Calculated properties

PBE gives D03 Fe3Si a magnetization M of 1.25 μB per atom. Experiment gives it a saturation moment per atom of 1.15 μB (D0_3, polycrystal, 300 K, MPMS magnetometry).
HSE06 gives chalcopyrite CdSnP2 [I-42d] a high-frequency dielectric constant of 9.76. Experimentally, it has an electronic permittivity of 10 (chalcopyrite).
r2SCANh predicts that KS8Sb5 [Pc] has a formation energy per atom of -0.48 eV/atom.
HSE06 predicts that Ruddlesden–Popper O7Sr3Ti2 (on the r2SCAN structure) has a theoretical energy band gap of 3.44 eV. Experimentally, it has a band gap of 3.2 eV (layered perovskite).
HSE06 predicts that BaGd2CuO5 [Pnma] has a theoretical minimum direct energy gap of 3.75 eV.
vdW-DF-cx predicts that ilmenite FeTiO3 [R-3] has a theoretical energy band gap of 0.00 eV.
r2SCANh gives Ag7P3PbS12 [P2_1/c] (on the r2SCAN structure) a theoretical minimum direct energy gap of 2.63 eV.
revPBE+D3 gives full-Heusler Co2FeGe a Co spin moment of 1.39 Bohr magnetons and a Fe spin moment of 2.83 Bohr magnetons. When Co2FeGe (Fm-3m) is measured, the ordered moment is 2.56 μB (for Fe, 5 K, powder neutron diffraction).